Calculated properties

Compound, Symmetry, System, Theory, Result, measured
scandium indium oxide (ScInO3), #155, -, HSE, calculated band gap 4.3 eV, -
chalcopyrite CdGeAs2(1 1 0) surface, -, film 4.2 angstroms in thickness, GGA-PBEsol, E_vac − E_CBM 4.4 eV, -
ordered Ga0.8Al0.2P, #8, "neutral interstitial P, cell size N_atoms = 30", GGA-PBE, max. displacement of host atoms 1.099 Å, -
CuAu-type In0.5Ga0.5P, -, "substitutional Sn impurity at the Ga site, site fraction 1/8", GGA-PBEsol, substitution energy E_sub 1.5 eV, -
BiSbSe2Te, #160, -, PBE+D3(BJ), calculated band gap 0.4 eV, "BiSbSe2Te (phase not stated): band gap = 0.3 eV (single crystal, approximate, bulk gap of topological insulator)"
bismuth sulfide (Bi2S3), #166, "two-dimensional crystal, 2L", HSE06@PBE, calculated band gap 1.3 eV, "bulk Bi2S3 (orthorhombic, Pnma): band gap = 1.3 eV"
InAl2N3, P21, "Sn substituting for In, 1 in 4", GGA-PBE, unit cell dimension a 3.258 Å; lattice constant b 5.290 Å; unit cell dimension c 8.768 Å; average distance from the dopant site to its 4 nearest neighbors 2.152 Å; volumetric strain based on volume per atom 0.901 %, -
sodium niobium selenide (NaNbSe2), #194, "substitutional Ba impurity at the Na site, 25% Ba-doped, under +1.2% (0001) epitaxial strain", HSE, calculated HOMO-LUMO energy gap ΔEHL 0.000 eV, -